Computed values

RbFeCl4 [R3] by r²SCAN+U+rVV10 => cell volume per atom 25.8 Å3/atom; vs expt.: RbFeCl4 (Pnma): volume 31.08 Å³/atom (293 K, diffraction)
LuAu2In [Fm-3m] by r2SCAN => computed band gap 0.00 eV
tetragonal molybdenum trifluoride [No. 123] by r2SCAN => max. atomic moment 1.17 μB, magnetization 0.00 T, lowest energy among non-FM spin configurations, referenced to FM -192.1 meV per magnetic atom; vs expt.: MoF3 (distorted ReO3 type, R-3c): ordered moment 3 μB (for Mo)
cubic CsAu₂Sb (cesium gold antimonide) [No. 227] by HSE06 => computed band gap 1.62 eV
orthorhombic Ca₅Ni₂O₈ (calcium nickel oxide) [No. 71] by the learned potential PET-OMATPES, at its own relaxed structure and not DFT's => volume V after geometry optimisation with a machine-learned force field 12.94 Å3/atom, ML-potential energy of formation for structures optimised with the same potential -2.414 eV atom⁻¹, machine-learned force field energy above the hull of competing phases at MLFF-optimised geometries 103 meV atom⁻¹
rhombohedral Hf₃Zr intermetallic [No. 160] by r2SCAN => total magnetic moment per atom 0.00 Bohr magnetons per atom
Lu7Ni3 [P63mc] by PBE => cell volume per atom 23.2 Å3/atom
orthorhombic K₅NaS₃ (potassium sodium sulfide) [No. 44] by HSEsol => enthalpy of formation -1.15 eV atom⁻¹
FeMoO3(AsO4) [R3] by r2SCAN => enthalpy of formation -1.68 eV atom⁻¹
monoclinic MnAsO₂(OH) [No. 9] by BEEF-vdW => enthalpy of formation -1.22 eV atom⁻¹
rhombohedral Pb₂Zn₃F₁₂ (lead zinc fluoride) [No. 148] by r²SCAN+rVV10 => total magnetic moment per atom 0.00 Bohr magnetons per atom
BeCN2 [Pmmn] by r²SCAN+rVV10 => total magnetic moment per atom 0.00 Bohr magnetons per atom
ThFe2Si2 [I4/mmm], transition: Néel by r2SCAN => energy of the spin-disordered state relative to the magnetically ordered state 121 meV per spin, fraction of the local moment magnitude retained in the spin-disordered state 93 %, pressure of the spin-disordered paramagnetic state relative to the magnetically ordered state -0.7 GPa
Rb2AgFeCl6 [Fm-3m] by r²SCAN+U+rVV10 => enthalpy of formation -1.51 eV atom⁻¹
PbCuO3 [Cc] by r2SCAN => computed band gap 0.00 eV
rhombohedral Ti₂Be₃Ga intermetallic [No. 166] by r2SCAN => total magnetic moment per atom 0.00 Bohr magnetons per atom
monoclinic Ca₃BeSiN₄ [No. 5] by r2SCAN => enthalpy of formation -1.27 eV atom⁻¹
triclinic MgNi(OH)₆ [No. 1] by r²SCAN+U+rVV10 => density 3.21 g/cm³, energy relative to the most stable decomposition products 48 meV atom⁻¹
tetragonal CsInSe₂ (cesium indium selenide) [No. 119] by r²SCAN+rVV10 => cell volume per atom 32.4 Å3/atom
monoclinic KSbS₃ [No. 7], start: r²SCAN by G0W0 from r²SCAN => minimum direct band gap Eg (G0W0 on r2SCAN) 2.18 eV, energy of the minimum direct gap above Eg in r²SCAN-based G₀W₀ 0.00 eV
cubic lithium gallium oxide [No. 227] by r2SCAN => total magnetic moment per atom 0.00 Bohr magnetons per atom
rhombohedral Na₅AuAs₂ (sodium gold arsenide) [No. 166] by HSE06 => computed smallest direct gap 1.50 eV, computed band gap including spin-orbit coupling 0.77 eV
trigonal Mn₂Pd₃As (manganese palladium arsenide) [No. 164] by r2SCAN => max. atomic moment 4.17 μB, magnetization 0.00 T, abs(P(EF)) 0.0 %, lowest energy among non-FM spin configurations, referenced to FM -71 meV per magnetic atom
orthorhombic BeSiO₃ [No. 64] by r2SCAN => enthalpy of formation -2.99 eV atom⁻¹
tetragonal TiV₈ intermetallic [No. 139] by PBE => enthalpy of formation 0.03 eV atom⁻¹
TiBe [Pm-3m] by PBE => density 3.75 g/cm³, cohesive energy per atom 4.65 eV atom⁻¹, density of states at the Fermi level 0.24 per eV per atom
Mg3SbN [Pm-3m] by HSE06 => computed band gap 1.41 eV; vs expt.: Mg3SbN (Pm-3m): smallest direct gap 1.3 eV (film, 295 K, optical absorption onset)
RaPr2W2O10 [Ccce] by r2SCAN => enthalpy of formation -2.99 eV atom⁻¹
TiTaNi [Fddd] by PBE => density 10.38 g/cm³, energy relative to the most stable decomposition products 14 meV atom⁻¹, cohesive energy per atom 6.32 eV atom⁻¹, density of states at the Fermi level 1.14 per eV per atom
rhombohedral AuPSe [No. 148] by HSE06 => computed band gap 1.87 eV
tetragonal LiMn₂NSe [No. 123] by r2SCAN => cell volume per atom 13.9 Å3/atom
tetragonal SrIr₂GeSi [No. 129], treated as non-magnetic by r2SCAN => density 10.34 g/cm³, cohesive energy per atom 5.76 eV atom⁻¹, density of states at the Fermi level 0.25 per eV per atom